Simulation summary

## TiCo2Pt in P4/mmm, -2.25% biaxial strain in (001), no Poisson relaxation
PBEsol+DMFT results
long-time d-shell moment in the paramagnet (maximum over sites): 0.363 μ_B
largest instantaneous d-electron local moment: 1.594 μ_B
mass enhancement factor: 1.638

## Be3Zn2Se5 in R3m
r²SCAN+rVV10 results
calculated min. direct gap: 2.885 eV

## rutile MoO2, +3.6% [110]/[001] shear strain
PBEsol+SOC results
net magnetization: 0.64 μB per atom

## MgTaAu2 in I4/mmm, fixed MgTaIr2 cell
HISS results
calculated band gap: 0.00 eV

## K2V2Br5Cl in Amm2
PBEsol+DMFT results
remark: not the ground state
long-time d-shell moment in the paramagnet (maximum over sites): 2.964 μ_B
largest instantaneous d-electron local moment: 3.047 μ_B

## RuIr2 in Cmcm
hybrid DFT (HSE06) results
remark: doubtful: it includes the strain energy of another functional's geometry
ΔHf: 0.01 eV/atom

## LiYTe2 in P-3m1
DFT-PBEsol results
remark: without LO-TO splitting
highest-frequency Γ mode without LO–TO splitting: 300 1/cm

## γ-CuBr
GFN1-xTB (tight binding) results
cell volume per atom: 24.5 A^3/atom
measured: volume = 23.09 Å³/atom (diffraction)